First-principles data

Crystal	Symmetry	System	Method	Remark	Result	experiment
Ag₂O₇S₂	P1̄, triclinic	hole-type charge carriers	r²SCAN with spin–orbit coupling	The holes are so heavy that they may hop rather than move in bands, which the calculation assumes	S (900 K, doping 1e+18 cm⁻³) 842 μV K⁻¹; S (900 K, doping 1e+19 cm⁻³) 643 μV K⁻¹; S (900 K, doping 1e+20 cm⁻³) 445 μV K⁻¹; S (900 K, doping 1e+21 cm⁻³) 246 μV K⁻¹	-
L12 Pt₃Ti	-	-	DFT-r2SCAN	without LO-TO splitting	highest phonon wavenumber at q = 0 (without LO–TO splitting) 172 cm⁻¹	-
As₃In₄S	I4̄2m, tetragonal	-	DFT-r2SCAN	-	plasma frequency along the a axis 3.5 eV; plasma frequency ωp along c 3.2 eV	-
Br₂K₄O	I4/mmm, tetragonal	hole-type charge carriers	HSE06 with spin–orbit coupling	-	S (300 K, doping 1e+18 cm⁻³) 713 μV K⁻¹; S (300 K, doping 1e+19 cm⁻³) 514 μV K⁻¹; S (300 K, doping 1e+20 cm⁻³) 317 μV K⁻¹; S (300 K, doping 1e+21 cm⁻³) 129 μV K⁻¹	-
defect chalcopyrite CdGa₂Te₄	-	-	r²SCAN+rVV10	without LO-TO splitting	highest phonon wavenumber at q = 0 (without LO–TO splitting) 217 cm⁻¹	highest zone-centre phonon 234 cm⁻¹ (Raman scattering)
Rb2TeI6	Fm-3m	holes	r²SCAN with spin–orbit coupling	The undoped crystal's own electrons and holes change the coefficient by 10 μV/K or more up to 10¹⁸ per cm³ at 900 K, and the second set's often at heavier doping and lower temperature too. Those values hang on the gap, and on giving electrons and holes the same relaxation time. r2SCAN usually makes a gap too narrow. HSE06 gives these bands a gap of 1.51 eV	S (300 K, doping 1e+18 cm⁻³) 640 μV K⁻¹; S (300 K, doping 1e+19 cm⁻³) 442 μV K⁻¹; S (300 K, doping 1e+20 cm⁻³) 250 μV K⁻¹; S (300 K, doping 1e+21 cm⁻³) 92 μV K⁻¹	-
Lu₂O₇Si₂	P4₃2₁2, tetragonal	hole-type charge carriers	r²SCAN with spin–orbit coupling	The holes are so heavy that they may hop rather than move in bands, which the calculation assumes	S (300 K, doping 1e+18 cm⁻³) 803 μV K⁻¹; S (300 K, doping 1e+19 cm⁻³) 605 μV K⁻¹; S (300 K, doping 1e+20 cm⁻³) 406 μV K⁻¹; S (300 K, doping 1e+21 cm⁻³) 207 μV K⁻¹	-
NaCl-type AsTb	-	conduction electrons	DFT-HSE06	-	maximum PF/τ at 300 K 2.0 ×10¹⁰ W/(m K² s); maximum PF/τ at 600 K 7.7 ×10¹⁰ W/(m K² s); maximum PF/τ at 900 K 16 ×10¹⁰ W/(m K² s)	-
Ge2AsS2	C2/m	electrons	HSE06 with spin–orbit coupling	-	S (600 K, doping 1e+18 cm⁻³) 10 μV K⁻¹; S (600 K, doping 1e+19 cm⁻³) 10 μV K⁻¹; S (600 K, doping 1e+20 cm⁻³) 10 μV K⁻¹; S (600 K, doping 1e+21 cm⁻³) 16 μV K⁻¹	-
Mg₂O₆TeZn	R3, rhombohedral	conduction electrons	r²SCAN with spin–orbit coupling	-	S (900 K, doping 1e+18 cm⁻³) -515 μV K⁻¹; S (900 K, doping 1e+19 cm⁻³) -319 μV K⁻¹; S (900 K, doping 1e+20 cm⁻³) -142 μV K⁻¹	-
RbSe₂Sm	R3̄m, rhombohedral	hole-type charge carriers	r²SCAN with spin–orbit coupling	-	maximum PF/τ at 300 K 4.1 ×10¹⁰ W/(m K² s); maximum PF/τ at 600 K 11 ×10¹⁰ W/(m K² s); maximum PF/τ at 900 K 22 ×10¹⁰ W/(m K² s)	-
S₆ScY₃	P2₁/m, monoclinic	at T = 600 K	DFT-r2SCAN	-	frequency at which the normalised accumulated lattice thermal conductivity reaches 50% 53 cm⁻¹; frequency at which the normalised accumulated lattice thermal conductivity reaches 90% 141 cm⁻¹	-